Relaxed structures from a DFT study of Rh on Mo's site in MoSe2 (P63/mmc)

They can include metastable forms and reference structures, such as a clean host or a free molecule. Learned potentials proposed many of the starting structures, and made any amorphous part.

A periodic cell (Mo17RhSe36, charge -1, net moment 2 μB), relaxed in HSE06 with forces of up to 0.11 eV/Å left:
54
Lattice="9.916 0 0 4.958 8.5875 0 0 0 13.0926" pbc="T T T"
Se 1.715 0.911 1.64
Se 4.965 0.928 1.59
Se 3.288 3.812 1.646
Se 6.587 3.836 1.642
Se 4.96 6.701 1.648
Se 8.293 6.685 1.591
Se 11.554 6.681 1.61
Se 8.309 1.026 1.741
Se 9.877 3.79 1.698
Mo 3.361 1.881 3.271
Mo 6.495 1.925 3.276
Rh 10.085 1.885 3.251
Mo 4.938 4.781 3.27
Mo 11.57 4.809 3.27
Mo 8.19 4.859 3.274
Mo 6.681 7.582 3.269
Mo 9.912 7.624 3.272
Mo 13.179 7.59 3.271
Se 8.302 1.021 4.808
Se 1.709 0.915 4.893
Se 3.288 3.812 4.894
Se 6.584 3.839 4.904
Se 9.876 3.804 4.859
Se 4.96 6.7 4.893
Se 11.554 6.679 4.932
Se 4.957 0.923 4.955
Se 8.292 6.688 4.952
Se 3.303 1.91 8.178
Se 6.609 1.91 8.177
Se 9.914 1.909 8.177
Se 4.953 4.773 8.177
Se 8.261 4.77 8.177
Se 11.565 4.771 8.176
Se 6.607 7.633 8.178
Se 9.915 7.636 8.179
Se 13.218 7.637 8.176
Mo 1.653 0.959 9.815
Mo 4.96 0.96 9.815
Mo 8.266 0.96 9.815
Mo 3.304 3.821 9.815
Mo 6.611 3.822 9.815
Mo 9.917 3.82 9.815
Mo 4.957 6.684 9.814
Mo 8.264 6.682 9.814
Mo 11.571 6.683 9.815
Se 9.915 7.633 11.45
Se 3.303 1.909 11.452
Se 6.61 1.91 11.452
Se 9.914 1.908 11.453
Se 4.953 4.772 11.452
Se 8.261 4.77 11.452
Se 11.564 4.77 11.453
Se 6.608 7.633 11.45
Se 13.218 7.636 11.453

A periodic cell (Mo17RhSe36, charge -1), relaxed in HSE06:
54
Lattice="9.916 0 0 4.958 8.5875 0 0 0 13.0926" pbc="T T T"
Se 4.956 0.933 1.603
Se 6.589 3.828 1.643
Se 8.3 6.691 1.558
Se 11.542 6.687 1.59
Se 1.681 0.888 1.651
Se 3.269 3.804 1.651
Se 9.868 3.851 1.669
Se 4.954 6.68 1.653
Se 8.389 1.034 1.773
Mo 3.324 1.862 3.27
Mo 6.517 1.909 3.27
Rh 10.153 2.022 3.271
Mo 4.929 4.76 3.27
Mo 11.533 4.822 3.27
Mo 8.196 4.886 3.27
Mo 6.704 7.524 3.27
Mo 9.912 7.621 3.27
Mo 13.147 7.559 3.269
Se 8.39 1.032 4.766
Se 1.683 0.888 4.891
Se 4.956 0.932 4.937
Se 3.269 3.805 4.889
Se 6.59 3.827 4.897
Se 9.868 3.852 4.871
Se 4.953 6.679 4.886
Se 11.544 6.688 4.949
Se 8.3 6.691 4.981
Se 3.301 1.906 8.178
Se 6.608 1.907 8.178
Se 9.913 1.907 8.178
Se 4.952 4.768 8.177
Se 8.258 4.768 8.18
Se 11.564 4.769 8.177
Se 6.606 7.63 8.179
Se 9.914 7.634 8.181
Se 13.218 7.634 8.177
Mo 1.652 0.956 9.815
Mo 4.959 0.958 9.816
Mo 8.265 0.957 9.816
Mo 3.304 3.818 9.816
Mo 6.608 3.818 9.816
Mo 9.915 3.817 9.816
Mo 4.956 6.68 9.815
Mo 8.263 6.681 9.816
Mo 11.57 6.681 9.815
Se 3.301 1.906 11.454
Se 6.609 1.907 11.455
Se 9.913 1.906 11.453
Se 4.951 4.769 11.454
Se 8.258 4.768 11.452
Se 11.564 4.769 11.454
Se 6.605 7.63 11.452
Se 9.915 7.632 11.451
Se 13.218 7.633 11.454

A periodic cell (Mo17RhSe36, charge +1, net moment 2 μB), relaxed in HSE06 with forces of up to 0.14 eV/Å left:
54
Lattice="9.916 0 0 4.958 8.5875 0 0 0 13.0926" pbc="T T T"
Se 4.968 0.949 1.619
Se 3.282 3.807 1.635
Se 6.59 3.827 1.623
Se 4.955 6.658 1.622
Se 8.28 6.691 1.597
Se 11.564 6.692 1.613
Se 1.661 0.915 1.655
Se 8.348 1.002 1.716
Se 9.885 3.847 1.656
Mo 3.314 1.885 3.27
Mo 6.57 1.94 3.271
Rh 10.051 1.988 3.27
Mo 4.938 4.759 3.27
Mo 8.203 4.827 3.27
Mo 11.551 4.796 3.269
Mo 6.628 7.555 3.269
Mo 9.919 7.635 3.269
Mo 13.224 7.578 3.268
Se 8.348 1.001 4.823
Se 1.661 0.914 4.885
Se 4.967 0.948 4.921
Se 3.281 3.807 4.904
Se 6.591 3.827 4.917
Se 9.885 3.848 4.882
Se 4.955 6.658 4.916
Se 8.28 6.692 4.942
Se 11.565 6.693 4.924
Se 3.303 1.905 8.181
Se 6.609 1.906 8.181
Se 9.915 1.907 8.183
Se 4.954 4.768 8.183
Se 8.261 4.769 8.182
Se 11.566 4.77 8.18
Se 6.609 7.632 8.182
Se 9.915 7.633 8.183
Se 13.22 7.634 8.181
Mo 1.654 0.957 9.817
Mo 4.961 0.958 9.817
Mo 8.266 0.958 9.816
Mo 3.305 3.818 9.816
Mo 6.612 3.818 9.816
Mo 9.918 3.819 9.816
Mo 4.959 6.683 9.816
Mo 8.265 6.682 9.816
Mo 11.572 6.682 9.816
Se 9.914 1.908 11.45
Se 4.954 4.769 11.449
Se 9.916 7.633 11.45
Se 3.303 1.906 11.452
Se 6.61 1.907 11.452
Se 8.261 4.769 11.45
Se 11.565 4.77 11.451
Se 6.608 7.632 11.451
Se 13.219 7.634 11.452

A periodic cell (Mo17RhSe36, net moment 1 μB), relaxed in HSE06:
54
Lattice="9.916 0 0 4.958 8.5875 0 0 0 13.0926" pbc="T T T"
Se 4.968 0.946 1.615
Se 3.314 3.823 1.642
Se 6.624 3.825 1.641
Se 4.971 6.688 1.643
Se 8.296 6.696 1.602
Se 11.563 6.691 1.611
Se 1.659 0.95 1.677
Se 8.294 0.971 1.694
Se 9.918 3.829 1.672
Mo 3.355 1.908 3.272
Mo 6.568 1.913 3.273
Rh 9.954 1.938 3.274
Mo 4.968 4.776 3.273
Mo 8.251 4.838 3.272
Mo 11.593 4.817 3.272
Mo 6.666 7.585 3.272
Mo 9.922 7.634 3.272
Mo 13.197 7.59 3.272
Se 4.967 0.944 4.931
Se 1.659 0.951 4.868
Se 8.295 0.97 4.851
Se 3.315 3.822 4.903
Se 6.625 3.825 4.904
Se 9.918 3.829 4.872
Se 4.971 6.687 4.902
Se 8.296 6.696 4.943
Se 11.564 6.691 4.933
Se 3.317 1.915 8.183
Se 6.624 1.916 8.183
Se 9.929 1.916 8.183
Se 4.97 4.778 8.184
Se 8.277 4.778 8.183
Se 11.581 4.778 8.183
Se 6.623 7.641 8.183
Se 9.929 7.642 8.185
Se 13.234 7.642 8.182
Mo 1.668 0.966 9.819
Mo 4.975 0.966 9.819
Mo 8.281 0.966 9.819
Mo 3.321 3.827 9.819
Mo 6.628 3.827 9.819
Mo 9.932 3.826 9.819
Mo 4.974 6.691 9.819
Mo 8.279 6.69 9.819
Mo 11.586 6.69 9.819
Se 3.317 1.915 11.455
Se 6.624 1.915 11.455
Se 9.929 1.915 11.455
Se 4.97 4.778 11.454
Se 8.277 4.777 11.455
Se 11.581 4.777 11.455
Se 6.623 7.641 11.455
Se 9.93 7.641 11.453
Se 13.234 7.641 11.455

A periodic cell (Mo17RhSe36, charge +2, net moment 1 μB), relaxed in DD-RSH-CAM:
54
Lattice="9.916 0 0 4.958 8.5875 0 0 0 13.0926" pbc="T T T"
Se 4.969 0.975 1.63
Se 3.306 3.812 1.635
Se 6.644 3.816 1.631
Se 9.925 3.921 1.619
Se 4.968 6.637 1.615
Se 8.287 6.71 1.596
Se 11.569 6.714 1.613
Se 1.583 0.959 1.706
Se 8.358 0.966 1.699
Mo 3.31 1.906 3.275
Mo 6.625 1.911 3.275
Rh 9.927 2.118 3.273
Mo 4.973 4.749 3.273
Mo 8.286 4.828 3.273
Mo 11.565 4.813 3.272
Mo 6.622 7.546 3.272
Mo 13.24 7.561 3.271
Mo 9.921 7.662 3.273
Se 1.583 0.957 4.843
Se 8.36 0.964 4.846
Se 4.969 0.974 4.918
Se 3.305 3.814 4.912
Se 6.646 3.816 4.916
Se 9.926 3.921 4.924
Se 4.968 6.635 4.928
Se 11.572 6.714 4.932
Se 8.287 6.71 4.951
Se 3.317 1.916 8.182
Se 6.625 1.915 8.182
Se 9.93 1.92 8.185
Se 4.972 4.779 8.186
Se 8.277 4.782 8.184
Se 11.582 4.782 8.183
Se 6.624 7.646 8.184
Se 9.929 7.646 8.186
Se 13.236 7.644 8.183
Mo 1.67 0.97 9.82
Mo 4.976 0.97 9.819
Mo 8.282 0.969 9.819
Mo 3.322 3.829 9.818
Mo 6.631 3.828 9.818
Mo 9.934 3.833 9.817
Mo 4.977 6.695 9.819
Mo 8.281 6.696 9.819
Mo 11.587 6.695 9.818
Se 3.317 1.918 11.456
Se 6.626 1.917 11.456
Se 9.929 1.921 11.452
Se 4.972 4.779 11.451
Se 8.277 4.783 11.452
Se 11.582 4.783 11.453
Se 6.624 7.646 11.455
Se 9.93 7.646 11.452
Se 13.235 7.645 11.454

A periodic cell (Mo17RhSe36, charge +1), relaxed in DD-RSH-CAM:
54
Lattice="9.916 0 0 4.958 8.5875 0 0 0 13.0926" pbc="T T T"
Se 4.966 0.974 1.628
Se 3.291 3.795 1.643
Se 6.659 3.799 1.643
Se 9.929 3.961 1.605
Se 4.967 6.588 1.604
Se 8.277 6.72 1.602
Se 11.574 6.724 1.612
Se 1.544 0.947 1.732
Se 8.402 0.953 1.73
Mo 3.304 1.887 3.274
Mo 6.629 1.892 3.273
Rh 9.934 2.197 3.272
Mo 4.969 4.723 3.273
Mo 8.303 4.844 3.273
Mo 11.553 4.825 3.273
Mo 6.575 7.495 3.272
Mo 13.274 7.512 3.271
Mo 9.917 7.671 3.273
Se 1.546 0.945 4.816
Se 8.403 0.951 4.815
Se 4.967 0.973 4.917
Se 3.292 3.795 4.903
Se 6.659 3.799 4.902
Se 9.929 3.962 4.94
Se 4.966 6.588 4.938
Se 8.277 6.72 4.943
Se 11.576 6.726 4.932
Se 3.315 1.908 8.181
Se 6.625 1.907 8.181
Se 9.928 1.913 8.184
Se 4.971 4.767 8.185
Se 8.274 4.775 8.185
Se 11.583 4.775 8.184
Se 6.622 7.638 8.184
Se 9.929 7.639 8.185
Se 13.236 7.636 8.183
Mo 1.668 0.962 9.82
Mo 4.975 0.962 9.818
Mo 8.282 0.961 9.819
Mo 3.322 3.819 9.819
Mo 6.629 3.819 9.819
Mo 9.933 3.825 9.818
Mo 4.976 6.683 9.819
Mo 8.28 6.688 9.819
Mo 11.587 6.688 9.819
Se 3.316 1.909 11.457
Se 6.625 1.907 11.457
Se 9.928 1.913 11.454
Se 4.971 4.767 11.453
Se 8.275 4.774 11.452
Se 11.583 4.775 11.453
Se 6.622 7.637 11.455
Se 9.93 7.639 11.453
Se 13.236 7.635 11.455

A periodic cell (Mo17RhSe36, net moment 1 μB), relaxed in DD-RSH-CAM with forces of up to 0.19 eV/Å left:
54
Lattice="9.916 0 0 4.958 8.5875 0 0 0 13.0926" pbc="T T T"
Se 4.968 0.949 1.591
Se 3.295 3.792 1.649
Se 9.925 3.952 1.595
Se 4.971 6.608 1.615
Se 8.281 6.711 1.609
Se 11.572 6.712 1.617
Se 1.559 0.967 1.737
Se 8.389 0.978 1.742
Se 6.652 3.804 1.651
Mo 3.354 1.869 3.273
Mo 6.567 1.878 3.273
Rh 9.945 2.182 3.273
Mo 4.967 4.731 3.272
Mo 8.292 4.835 3.273
Mo 11.561 4.812 3.272
Mo 6.602 7.517 3.272
Mo 13.256 7.525 3.272
Mo 9.919 7.67 3.273
Se 1.56 0.965 4.81
Se 8.388 0.976 4.804
Se 3.296 3.792 4.896
Se 6.653 3.804 4.894
Se 9.925 3.953 4.95
Se 4.97 6.607 4.928
Se 8.281 6.711 4.936
Se 11.574 6.712 4.928
Se 4.967 0.948 4.955
Se 3.315 1.909 8.181
Se 6.626 1.908 8.181
Se 9.928 1.913 8.182
Se 4.97 4.769 8.182
Se 8.274 4.775 8.184
Se 11.583 4.775 8.183
Se 6.621 7.638 8.182
Se 9.929 7.638 8.184
Se 13.236 7.637 8.182
Mo 1.667 0.962 9.819
Mo 4.975 0.962 9.819
Mo 8.282 0.962 9.819
Mo 3.322 3.82 9.819
Mo 6.627 3.82 9.819
Mo 9.933 3.824 9.819
Mo 4.975 6.683 9.818
Mo 8.279 6.688 9.819
Mo 11.587 6.687 9.818
Se 3.316 1.909 11.457
Se 6.626 1.909 11.457
Se 9.928 1.913 11.456
Se 4.971 4.769 11.455
Se 8.274 4.774 11.453
Se 11.583 4.774 11.454
Se 6.621 7.637 11.456
Se 9.93 7.637 11.454
Se 13.236 7.636 11.455

A periodic cell (Mo17RhSe36, charge -1), relaxed in DD-RSH-CAM:
54
Lattice="9.916 0 0 4.958 8.5875 0 0 0 13.0926" pbc="T T T"
Se 1.88 0.781 1.461
Se 5.002 0.922 1.623
Se 8.216 0.981 1.607
Se 8.34 6.572 1.638
Se 4.947 6.666 1.644
Se 3.205 3.803 1.681
Se 6.56 3.859 1.666
Se 11.569 6.632 1.66
Se 9.842 3.642 1.892
Rh 10.127 1.393 3.04
Mo 3.294 1.821 3.249
Mo 6.716 7.593 3.22
Mo 6.539 1.982 3.274
Mo 4.895 4.759 3.289
Mo 9.941 7.598 3.29
Mo 13.198 7.667 3.254
Mo 8.151 4.79 3.384
Mo 11.492 4.782 3.362
Se 8.383 1.134 4.763
Se 1.704 0.88 4.854
Se 4.971 0.931 4.914
Se 3.237 3.768 4.917
Se 4.966 6.721 4.866
Se 11.607 6.726 4.936
Se 6.508 3.83 4.968
Se 8.271 6.71 4.956
Se 9.843 4.026 5.124
Se 3.301 1.903 8.178
Se 6.607 1.904 8.177
Se 9.914 1.901 8.177
Se 4.947 4.771 8.175
Se 8.255 4.765 8.173
Se 11.563 4.767 8.17
Se 6.604 7.628 8.18
Se 9.915 7.629 8.176
Se 13.217 7.633 8.175
Mo 1.653 0.952 9.819
Mo 4.96 0.952 9.815
Mo 8.264 0.955 9.816
Mo 3.3 3.817 9.814
Mo 6.606 3.817 9.815
Mo 9.915 3.817 9.808
Mo 4.954 6.679 9.815
Mo 8.264 6.673 9.811
Mo 11.569 6.675 9.813
Se 6.608 7.62 11.449
Se 9.912 7.624 11.45
Se 3.305 1.906 11.451
Se 6.606 1.906 11.452
Se 9.913 1.906 11.454
Se 4.948 4.767 11.453
Se 8.261 4.761 11.45
Se 11.558 4.764 11.453
Se 13.215 7.629 11.454

A periodic cell (Mo17RhSe36, charge -2, net moment 1 μB), relaxed in DD-RSH-CAM with forces of up to 0.14 eV/Å left:
54
Lattice="9.916 0 0 4.958 8.5875 0 0 0 13.0926" pbc="T T T"
Se 1.86 0.803 1.484
Se 4.983 0.904 1.6
Se 8.166 0.944 1.578
Se 8.338 6.579 1.636
Se 11.552 6.629 1.633
Se 4.953 6.668 1.644
Se 3.234 3.801 1.685
Se 6.593 3.854 1.672
Se 9.881 3.599 1.925
Rh 10.035 1.313 3.033
Mo 3.34 1.838 3.247
Mo 6.708 7.594 3.223
Mo 13.169 7.643 3.245
Mo 6.508 1.94 3.262
Mo 4.919 4.768 3.287
Mo 9.94 7.6 3.29
Mo 8.198 4.803 3.383
Mo 11.529 4.834 3.368
Se 1.698 0.918 4.838
Se 8.337 1.094 4.766
Se 4.965 0.92 4.931
Se 3.273 3.763 4.909
Se 6.539 3.821 4.949
Se 4.964 6.723 4.863
Se 8.271 6.718 4.957
Se 11.599 6.738 4.964
Se 9.873 3.985 5.12
Se 3.305 1.9 8.174
Se 6.611 1.901 8.173
Se 9.917 1.898 8.172
Se 4.953 4.768 8.169
Se 8.261 4.76 8.164
Se 11.565 4.762 8.162
Se 6.608 7.625 8.175
Se 9.918 7.624 8.171
Se 13.223 7.63 8.172
Mo 1.657 0.949 9.816
Mo 4.964 0.949 9.812
Mo 8.268 0.952 9.815
Mo 3.305 3.815 9.811
Mo 6.611 3.814 9.813
Mo 9.919 3.814 9.805
Mo 4.959 6.675 9.813
Mo 8.267 6.667 9.808
Mo 11.573 6.67 9.809
Se 3.309 1.904 11.449
Se 6.613 7.618 11.449
Se 9.916 7.619 11.447
Se 6.61 1.903 11.451
Se 9.917 1.903 11.454
Se 4.953 4.763 11.452
Se 8.266 4.757 11.451
Se 11.562 4.76 11.452
Se 13.218 7.625 11.452

A periodic cell (Mo17RhSe36, charge -3), relaxed in DD-RSH-CAM:
54
Lattice="9.916 0 0 4.958 8.5875 0 0 0 13.0926" pbc="T T T"
Se 1.838 0.882 1.521
Se 8.101 0.923 1.54
Se 4.969 0.913 1.565
Se 8.324 6.603 1.629
Se 11.528 6.614 1.619
Se 4.965 6.705 1.635
Se 3.274 3.849 1.667
Se 6.612 3.873 1.653
Se 9.904 3.587 1.935
Rh 9.932 1.255 3.031
Mo 3.419 1.918 3.242
Mo 6.482 1.958 3.242
Mo 6.717 7.634 3.221
Mo 13.128 7.634 3.229
Mo 4.945 4.802 3.275
Mo 9.93 7.613 3.28
Mo 8.208 4.814 3.366
Mo 11.575 4.832 3.358
Se 1.683 1.009 4.793
Se 8.265 1.063 4.768
Se 4.968 0.931 4.945
Se 3.315 3.818 4.912
Se 6.56 3.839 4.931
Se 8.264 6.735 4.945
Se 4.965 6.759 4.852
Se 11.585 6.733 4.955
Se 9.892 3.973 5.089
Se 8.264 4.78 8.145
Se 11.567 4.78 8.142
Se 3.305 1.921 8.158
Se 6.612 1.921 8.158
Se 9.916 1.919 8.153
Se 4.957 4.792 8.151
Se 6.608 7.646 8.16
Se 9.918 7.645 8.154
Se 13.223 7.649 8.155
Mo 1.657 0.971 9.801
Mo 4.965 0.97 9.799
Mo 8.268 0.97 9.802
Mo 3.306 3.838 9.797
Mo 6.614 3.834 9.798
Mo 9.921 3.834 9.791
Mo 4.961 6.696 9.8
Mo 8.268 6.686 9.795
Mo 11.574 6.686 9.794
Se 3.309 1.926 11.438
Se 6.612 1.924 11.442
Se 9.917 1.922 11.443
Se 4.957 4.785 11.441
Se 8.266 4.777 11.44
Se 11.562 4.78 11.442
Se 6.615 7.643 11.439
Se 9.918 7.638 11.435
Se 13.218 7.645 11.442

A periodic cell (Mo17RhSe36, charge +3), relaxed in DD-RSH-CAM with forces of up to 0.13 eV/Å left:
54
Lattice="9.916 0 0 4.958 8.5875 0 0 0 13.0926" pbc="T T T"
Se 4.955 0.956 1.64
Se 3.302 3.804 1.638
Se 6.617 3.811 1.633
Se 9.907 3.869 1.646
Se 4.961 6.65 1.622
Se 8.279 6.69 1.603
Se 11.558 6.688 1.624
Se 1.606 0.94 1.702
Se 8.32 0.959 1.694
Mo 3.302 1.903 3.286
Mo 6.604 1.909 3.284
Rh 9.919 2.023 3.285
Mo 4.956 4.755 3.278
Mo 8.245 4.811 3.28
Mo 11.569 4.788 3.28
Mo 6.617 7.545 3.279
Mo 9.909 7.638 3.281
Mo 13.223 7.57 3.274
Se 1.607 0.936 4.876
Se 8.316 0.95 4.874
Se 4.957 0.958 4.926
Se 3.301 3.812 4.923
Se 6.617 3.815 4.927
Se 9.907 3.874 4.91
Se 4.954 6.644 4.934
Se 11.561 6.693 4.934
Se 8.275 6.692 4.958
Se 3.304 1.899 8.184
Se 6.611 1.899 8.182
Se 9.917 1.903 8.186
Se 4.957 4.769 8.185
Se 8.267 4.769 8.182
Se 11.566 4.768 8.18
Se 6.612 7.633 8.181
Se 9.914 7.632 8.184
Se 13.222 7.632 8.18
Mo 1.658 0.956 9.817
Mo 4.963 0.954 9.816
Mo 8.268 0.957 9.814
Mo 3.309 3.818 9.81
Mo 6.62 3.816 9.808
Mo 9.921 3.82 9.81
Mo 4.963 6.686 9.814
Mo 8.267 6.684 9.814
Mo 11.574 6.683 9.81
Se 3.303 1.906 11.447
Se 6.611 1.907 11.446
Se 9.915 1.909 11.444
Se 4.959 4.767 11.437
Se 8.262 4.769 11.443
Se 11.568 4.771 11.443
Se 6.61 7.635 11.446
Se 9.917 7.63 11.443
Se 13.217 7.634 11.442

A periodic cell (Mo17RhSe36, charge -1, net moment 2 μB), relaxed in DD-RSH-CAM with forces of up to 0.15 eV/Å left:
54
Lattice="9.916 0 0 4.958 8.5875 0 0 0 13.0926" pbc="T T T"
Se 1.712 0.913 1.641
Se 4.964 0.927 1.587
Se 3.289 3.813 1.646
Se 6.589 3.835 1.641
Se 4.96 6.702 1.648
Se 8.294 6.686 1.588
Se 11.552 6.68 1.608
Se 8.308 1.024 1.739
Se 9.878 3.792 1.694
Rh 10.077 1.89 3.25
Mo 3.362 1.88 3.271
Mo 6.495 1.92 3.276
Mo 4.941 4.781 3.27
Mo 11.569 4.807 3.271
Mo 8.194 4.862 3.274
Mo 6.684 7.583 3.269
Mo 9.912 7.624 3.272
Mo 13.176 7.589 3.272
Se 8.302 1.018 4.811
Se 1.706 0.917 4.891
Se 3.289 3.813 4.894
Se 6.586 3.838 4.905
Se 9.877 3.806 4.862
Se 4.961 6.701 4.894
Se 11.553 6.678 4.934
Se 4.956 0.922 4.958
Se 8.293 6.689 4.955
Se 3.303 1.909 8.177
Se 6.61 1.91 8.177
Se 9.914 1.909 8.176
Se 4.953 4.772 8.176
Se 8.261 4.77 8.176
Se 11.564 4.77 8.175
Se 6.607 7.633 8.178
Se 9.916 7.636 8.178
Se 13.218 7.637 8.175
Mo 1.654 0.958 9.815
Mo 4.961 0.961 9.815
Mo 8.266 0.96 9.815
Mo 3.304 3.821 9.815
Mo 6.611 3.822 9.815
Mo 9.917 3.82 9.815
Mo 4.957 6.685 9.814
Mo 8.265 6.681 9.814
Mo 11.572 6.683 9.815
Se 3.303 1.909 11.453
Se 6.61 1.91 11.453
Se 9.914 1.908 11.454
Se 4.953 4.772 11.453
Se 8.261 4.769 11.453
Se 11.564 4.77 11.454
Se 6.608 7.632 11.451
Se 9.915 7.633 11.45
Se 13.218 7.636 11.454

A periodic cell (Mo17RhSe36, charge -1), relaxed in DD-RSH-CAM with forces of up to 0.26 eV/Å left:
54
Lattice="9.916 0 0 4.958 8.5875 0 0 0 13.0926" pbc="T T T"
Se 8.302 6.692 1.548
Se 4.952 0.932 1.605
Se 6.593 3.827 1.643
Se 11.539 6.687 1.583
Se 1.675 0.887 1.65
Se 3.269 3.805 1.652
Se 9.87 3.858 1.664
Se 4.954 6.682 1.654
Se 8.393 1.032 1.775
Mo 3.314 1.861 3.271
Mo 6.518 1.902 3.269
Rh 10.15 2.036 3.274
Mo 4.931 4.761 3.27
Mo 11.531 4.825 3.27
Mo 8.203 4.895 3.269
Mo 6.713 7.518 3.271
Mo 9.911 7.617 3.269
Mo 13.135 7.552 3.269
Se 8.393 1.029 4.766
Se 1.681 0.884 4.897
Se 4.954 0.931 4.934
Se 3.268 3.806 4.889
Se 6.595 3.826 4.896
Se 9.872 3.858 4.871
Se 4.953 6.681 4.886
Se 8.303 6.691 4.991
Se 11.541 6.689 4.955
Se 3.301 1.906 8.177
Se 6.608 1.907 8.177
Se 9.912 1.906 8.177
Se 4.952 4.768 8.176
Se 8.258 4.767 8.179
Se 11.564 4.769 8.176
Se 6.605 7.63 8.179
Se 9.913 7.634 8.181
Se 13.218 7.634 8.177
Mo 1.652 0.956 9.815
Mo 4.959 0.958 9.816
Mo 8.265 0.958 9.816
Mo 3.304 3.818 9.815
Mo 6.608 3.818 9.816
Mo 9.916 3.817 9.816
Mo 4.956 6.679 9.815
Mo 8.263 6.68 9.816
Mo 11.57 6.681 9.815
Se 3.301 1.906 11.455
Se 6.609 1.906 11.456
Se 9.913 1.905 11.454
Se 4.951 4.768 11.456
Se 8.259 4.767 11.453
Se 11.564 4.768 11.454
Se 6.605 7.63 11.452
Se 9.915 7.632 11.451
Se 13.218 7.633 11.454

A periodic cell (Mo17RhSe36, charge +1, net moment 2 μB), relaxed in DD-RSH-CAM with forces of up to 0.16 eV/Å left:
54
Lattice="9.916 0 0 4.958 8.5875 0 0 0 13.0926" pbc="T T T"
Se 4.969 0.949 1.618
Se 3.282 3.807 1.634
Se 6.59 3.827 1.622
Se 4.956 6.659 1.621
Se 8.28 6.692 1.596
Se 11.564 6.693 1.612
Se 1.661 0.915 1.655
Se 8.348 1.002 1.715
Se 9.885 3.848 1.655
Mo 3.314 1.885 3.27
Mo 6.57 1.939 3.271
Rh 10.051 1.988 3.27
Mo 4.937 4.759 3.27
Mo 8.203 4.827 3.27
Mo 11.551 4.796 3.269
Mo 6.627 7.554 3.269
Mo 9.919 7.635 3.269
Mo 13.224 7.578 3.268
Se 8.348 1.001 4.824
Se 1.661 0.914 4.885
Se 4.968 0.948 4.922
Se 3.281 3.807 4.905
Se 6.591 3.827 4.918
Se 9.885 3.848 4.883
Se 4.955 6.658 4.917
Se 8.28 6.692 4.942
Se 11.565 6.693 4.925
Se 3.303 1.905 8.18
Se 6.609 1.906 8.18
Se 9.914 1.907 8.182
Se 4.954 4.768 8.182
Se 8.261 4.769 8.181
Se 11.565 4.77 8.18
Se 6.608 7.632 8.181
Se 9.915 7.633 8.182
Se 13.219 7.634 8.18
Mo 1.654 0.957 9.817
Mo 4.961 0.958 9.817
Mo 8.266 0.958 9.816
Mo 3.305 3.818 9.816
Mo 6.612 3.818 9.816
Mo 9.918 3.819 9.816
Mo 4.959 6.683 9.816
Mo 8.266 6.682 9.816
Mo 11.572 6.683 9.816
Se 3.303 1.906 11.453
Se 6.61 1.907 11.453
Se 9.914 1.907 11.451
Se 4.953 4.768 11.45
Se 8.261 4.769 11.451
Se 11.565 4.77 11.452
Se 6.608 7.632 11.452
Se 9.915 7.633 11.451
Se 13.219 7.633 11.452

A periodic cell (Mo17RhSe36, net moment 1 μB), relaxed in DD-RSH-CAM:
54
Lattice="9.916 0 0 4.958 8.5875 0 0 0 13.0926" pbc="T T T"
Se 4.968 0.945 1.613
Se 3.314 3.823 1.641
Se 6.624 3.825 1.641
Se 4.971 6.689 1.642
Se 8.297 6.697 1.6
Se 11.562 6.691 1.61
Se 1.66 0.95 1.677
Se 8.294 0.971 1.694
Se 9.918 3.83 1.671
Mo 3.355 1.907 3.272
Mo 6.567 1.913 3.273
Rh 9.955 1.939 3.274
Mo 4.968 4.776 3.272
Mo 8.251 4.838 3.273
Mo 11.592 4.817 3.272
Mo 6.667 7.585 3.272
Mo 9.922 7.634 3.272
Mo 13.196 7.589 3.272
Se 4.967 0.944 4.932
Se 1.659 0.95 4.868
Se 8.295 0.97 4.851
Se 3.314 3.822 4.904
Se 6.625 3.824 4.904
Se 9.918 3.829 4.873
Se 4.971 6.688 4.903
Se 8.297 6.696 4.945
Se 11.563 6.691 4.935
Se 3.317 1.915 8.182
Se 6.624 1.915 8.182
Se 9.928 1.916 8.182
Se 4.97 4.778 8.183
Se 8.276 4.777 8.182
Se 11.581 4.778 8.182
Se 6.623 7.641 8.182
Se 9.929 7.642 8.184
Se 13.234 7.642 8.182
Mo 1.668 0.966 9.819
Mo 4.975 0.967 9.819
Mo 8.281 0.966 9.819
Mo 3.321 3.827 9.819
Mo 6.628 3.828 9.819
Mo 9.932 3.827 9.819
Mo 4.974 6.691 9.819
Mo 8.279 6.69 9.819
Mo 11.586 6.69 9.819
Se 3.317 1.915 11.456
Se 6.624 1.915 11.456
Se 9.929 1.915 11.455
Se 4.97 4.778 11.455
Se 8.276 4.777 11.455
Se 11.581 4.777 11.456
Se 6.623 7.641 11.455
Se 9.93 7.641 11.454
Se 13.234 7.641 11.456

A periodic cell (Mo17RhSe36, net moment 1 μB), relaxed in HSE06 with forces of up to 0.13 eV/Å left:
54
Lattice="9.916 0 0 4.958 8.5875 0 0 0 13.0926" pbc="T T T"
Se 1.779 0.892 1.595
Se 4.994 0.943 1.622
Se 6.549 3.865 1.617
Se 8.3 6.674 1.614
Se 11.569 6.69 1.592
Se 8.346 1.054 1.744
Se 9.878 3.727 1.739
Se 3.277 3.819 1.652
Se 4.967 6.723 1.654
Rh 10.174 1.79 3.273
Mo 3.34 1.879 3.274
Mo 6.537 2.003 3.275
Mo 4.925 4.8 3.274
Mo 8.148 4.813 3.274
Mo 11.557 4.835 3.274
Mo 6.681 7.626 3.274
Mo 9.95 7.617 3.274
Mo 13.173 7.614 3.273
Se 8.348 1.053 4.803
Se 9.879 3.725 4.806
Se 4.992 0.942 4.926
Se 3.277 3.819 4.896
Se 6.55 3.865 4.933
Se 4.966 6.723 4.894
Se 8.3 6.674 4.934
Se 1.779 0.892 4.952
Se 11.57 6.69 4.955
Se 3.316 1.92 8.185
Se 6.62 1.92 8.184
Se 9.926 1.917 8.184
Se 4.963 4.783 8.185
Se 8.272 4.779 8.184
Se 11.574 4.78 8.183
Se 6.619 7.641 8.187
Se 9.926 7.645 8.186
Se 13.229 7.647 8.183
Mo 1.667 0.965 9.82
Mo 4.974 0.966 9.821
Mo 8.279 0.967 9.82
Mo 3.317 3.829 9.82
Mo 6.622 3.829 9.82
Mo 9.93 3.825 9.82
Mo 4.969 6.692 9.82
Mo 8.278 6.688 9.82
Mo 11.583 6.69 9.82
Se 3.316 1.919 11.455
Se 6.621 1.92 11.457
Se 9.926 1.917 11.456
Se 4.962 4.783 11.456
Se 8.273 4.778 11.456
Se 11.574 4.78 11.457
Se 6.619 7.641 11.454
Se 9.926 7.643 11.454
Se 13.229 7.647 11.457
